Simulation summary

crystal & symmetry & system & experiment & theory & result \\
\hline
Be2SiON2 & Cmc21 & - & - & r2SCAN meta-GGA & cell volume per atom 7.9 A^3/atom \\
MnPO$_4$ & Cmcm & - & MnPO4 (purpurite, Pnma): density = 3.4 g/cm³ & GGA-PBE & ρ$_{calc}$ 3.70 g/cm³; signed distance to the hull of all other phases (positive above) 13 meV/atom; cohesive energy of the solid 5.26 eV/atom; DOS at E$_F$ 0.10 per eV per atom \\
Al$_4$ZrC$_4$ & R3m & - & - & r2SCAN meta-GGA & net magnetic moment μ 0.00 μ_B/atom \\
BeAlB & F-43m & - & - & HSE06 hybrid DFT & theoretical min. direct gap 2.94 eV \\
CaSO$_3$ & P2$_1$/m & - & - & GGA-PBE & ρ$_{calc}$ 3.03 g/cm³; signed distance to the hull of all other phases (positive above) 85 meV/atom; cohesive energy of the solid 4.97 eV/atom \\
CuNiBr4 & P21 & - & - & r2SCAN+U+rVV10 & net magnetic moment μ 0.00 μ_B/atom \\
VRb$_2$Cl$_6$ & I4/mmm & - & - & GGA-PBE & largest local moment 0.90 μB; μ$_{0M}$ 0.04 T; unsigned degree of spin polarisation at E$_F$ 100 %; lowest energy among non-FM spin configurations, referenced to FM 1 meV per magnetic atom \\
Ga$_2$SiBr$_6$ & P$\bar{1}$ & - & - & r2SCAN+D4 & net magnetic moment μ 0.00 μ_B/atom \\
BiCs$_6$H$_2$I & Imm2 & - & - & r2SCAN+rVV10 & net magnetic moment μ 0.00 μ_B/atom \\
AlTa$_3$C$_2$ MAX phase & - & - & - & GGA-PBE & net magnetic moment μ 0.00 μ_B/atom \\
CeNa$_3$F$_7$ & Cm & - & - & HSE06 hybrid DFT & theoretical min. direct gap 5.13 eV \\
PdBaSbF & P4/nmm & - & - & r2SCAN meta-GGA & ρ$_{calc}$ 6.77 g/cm³; signed distance to the hull of all other phases (positive above) 37 meV/atom; cohesive energy of the solid 4.46 eV/atom; DOS at E$_F$ 0.39 per eV per atom \\
AlRbO$_2$ & P2$_1$2$_1$2$_1$ & - & - & GGA-PBE & heat of formation -2.51 eV/atom \\
CuMg2AlSe4 & I-4 & - & - & r2SCANh & theoretical energy band gap 2.69 eV \\
AgCaSb & F$\bar{4}$3m & - & - & the learned potential PET-MAD, at its own relaxed structure and not DFT's & MLIP-relaxed volume 26.13 A^3/atom; formation energy (MLIP relaxation, no DFT) -0.735 eV/atom; ML-predicted energy above hull at the ML-relaxed geometry 74 meV/atom \\
ordered In$_{0.5}$Ga$_{0.5}$Te & R3m & - & - & r2SCAN meta-GGA & cell volume per atom 34.6 A^3/atom \\
ZrFe$_4$N$_5$ & I$\bar{4}$ & treated as non-magnetic & - & r2SCAN meta-GGA & cell volume per atom 10.2 A^3/atom \\
CrNbO4 & Cmmm & - & CrNbO4 (alloy, P42/mnm): band gap = 2.39 eV (UV-vis diffuse reflectance) & r2SCAN+U & theoretical energy band gap 0.95 eV \\
CoP$_2$ & P2$_1$/c & - & - & r2SCAN meta-GGA & cell volume per atom 12.9 A^3/atom \\
MnLiNaTe$_2$ & P3m1 & - & - & r2SCAN meta-GGA & ρ$_{calc}$ 4.15 g/cm³; signed distance to the hull of all other phases (positive above) -8 meV/atom; cohesive energy of the solid 3.05 eV/atom \\
AlPS$_4$ & I$\bar{4}$ & - & - & r2SCAN+rVV10 & ρ$_{calc}$ 2.33 g/cm³; signed distance to the hull of all other phases (positive above) -15 meV/atom; cohesive energy of the solid 3.95 eV/atom \\
Ca$_2$PI & R$\bar{3}$m & - & - & r2SCAN+rVV10 & ρ$_{calc}$ 3.38 g/cm³; signed distance to the hull of all other phases (positive above) -67 meV/atom; cohesive energy of the solid 4.00 eV/atom \\
AcRbS$_2$ & R$\bar{3}$m & - & - & r2SCAN+rVV10 & cell volume per atom 32.5 A^3/atom \\
CrBeBO$_4$ & C2/m & - & - & GGA-PBE & largest local moment 2.42 μB; μ$_{0M}$ 0.00 T; lowest energy among non-FM spin configurations, referenced to FM -5 meV per magnetic atom \\